Simulation summary

Task: estimate the DFT (PBEsol) result for La3 O12 Sc4 Y1 (Pm).
Answer: E_f -3.64 eV/atom

Q: What does PET-OMat-S (machine-learned potential) give for Cu3PtAl12 (Im-3m)?
A: The E_f is -0.14 eV/atom.

Task: estimate the PW91 result for Hg1 S4 Se2 Zn5 (Cm) (remark: doubtful: it includes the strain energy of another functional's geometry).
Answer: E_f -0.63 eV/atom

Task: estimate the PBE+D3(BJ) result for a two-dimensional structure of Br1 O1 Ti1 (Pmmn) (1 ML).
Answer: E_f -2.19 eV/atom

Q: What does PET-OMat-S (machine-learned potential) give for Ga1 In1 Pt1 (F-43m)?
A: The E_f is -0.48 eV/atom.

Task: estimate the DFT (r2SCAN) result for In6 S7 (P21/m) (remark: doubtful: it includes the strain energy of another functional's geometry).
Answer: E_f -0.72 eV/atom

Task: estimate the r2SCAN+rVV10 result for ordered Sn0.5Si0.5O2 (I41/amd) (remark: doubtful: it includes the strain energy of another functional's geometry).
Answer: E_f -2.42 eV/atom

Q: What does DFT (r2SCAN) give for WHfS4 (Imma)?
A: The E_f is -1.13 eV/atom.

Task: estimate the DFT (r2SCAN) result for Ge4 N8 Si1 Sn1 (R3m) (remark: doubtful: it includes the strain energy of another functional's geometry).
Answer: E_f -0.09 eV/atom

When BaI2 (Pnma) is measured, the formation enthalpy is -602 kJ/mol, or -2.08 eV/atom (298 K).
Q: What does SevenNet-0 (machine-learned potential) give for PbCl2-type BaI2?
A: The E_f is -1.98 eV/atom.

Task: estimate the PET-OMAD-S (machine-learned potential) result for Sr2Hf2Pb2As (Cc).
Answer: E_f -0.45 eV/atom

Q: What does DFT-LDA give for Ga1 Sb1 Se2 Te1 (Cm)?
A: The E_f is -0.26 eV/atom.

Task: estimate the DFT (PBEsol) result for Al2 Ga1 In2 P5 (R3m).
Answer: E_f -0.37 eV/atom

Q: What does DFT (PBEsol) give for WMoC (P3m1)?
A: The E_f is -0.09 eV/atom.

Q: What does DFT (PBEsol) give for Ba4 Hf1 O12 Pb2 Zr1 (I4/mmm)?
A: The E_f is -2.61 eV/atom.

Q: What does DFT (PBE) give for Ge1 Pd1 Pt1 Si1 (Pm)?
A: The E_f is -0.50 eV/atom.

Task: estimate the PBE+D3 result for Br4 Cl2 Cs2 Ge1 Sn1 (Pmmm).
Answer: E_f -1.47 eV/atom

Q: What does DFT (PBEsol) give for ordered PbS0.5Se0.5 (P4/mmm)?
A: The E_f is -0.53 eV/atom.

Task: estimate the optB88-vdW result for Cd1 Cu2 O4 Sn1 (C2/m) (remark: doubtful: it includes the strain energy of another functional's geometry).
Answer: E_f -1.15 eV/atom

Task: estimate the DFT (PBE) result for Au1 Cu1 In8 (C222).
Answer: E_f -0.06 eV/atom

Task: estimate the DFT (PBEsol) result for VW3 (Cmmm).
Answer: E_f -0.06 eV/atom

Task: estimate the PET-OMAD-S (machine-learned potential) result for Al1 N3 Sc1 Y1 (Cc).
Answer: E_f -1.63 eV/atom

In the lab, ZrAl3 (I4/mmm) shows a formation enthalpy of -206 kJ/mol (at 298 K, by solution calorimetry).
Task: estimate the DFT (PBE) result for D023 ZrAl3 (I4/mmm) (remark: doubtful: it includes the strain energy of another functional's geometry).
Answer: E_f -0.49 eV/atom

Q: What does SevenNet-0 (machine-learned potential) give for Al1 Lu1 O8 Ta2 (Immm)?
A: The E_f is -3.08 eV/atom.

Measurements on RbCl (Fm-3m) find a formation enthalpy of -435.4 kJ/mol (B1, 298.15 K).
Q: What does vdW-DF-cx give for rock-salt RbCl (remark: doubtful: it includes the strain energy of another functional's geometry)?
A: The E_f is -2.28 eV/atom.

Task: estimate the DFT (r2SCAN) result for ordered Zn0.75Cd0.25O (Pm-3m).
Answer: E_f -1.36 eV/atom

Task: estimate the PBE+D3 result for Al2 Ga1 Li3 O6 (C2/m).
Answer: E_f -2.36 eV/atom

Q: What does SevenNet-l3i5 (machine-learned potential) give for a two-dimensional structure of Mo1 Nb2 S8 W1 (Cm) (1 ML) (remark: doubtful: it includes the strain energy of another functional's geometry)?
A: The E_f is -0.93 eV/atom.

Task: estimate the DFT-LDA result for Co1 Ru1 (Cmcm) (remark: doubtful: it includes the strain energy of another functional's geometry).
Answer: E_f 0.10 eV/atom

Task: estimate the PET-OMat-S (machine-learned potential) result for S6 Sn2 V1 (C2/m) (remark: doubtful: it includes the strain energy of another functional's geometry).
Answer: E_f -0.44 eV/atom

Task: estimate the DFT (PBE) result for Hf2 O8 Si1 Ti1 (Pm) (remark: doubtful: it includes the strain energy of another functional's geometry).
Answer: E_f -2.98 eV/atom

Q: What does DFT (PBE) give for ordered PdGe0.5Si0.5 (Pmc21)?
A: The E_f is -0.48 eV/atom.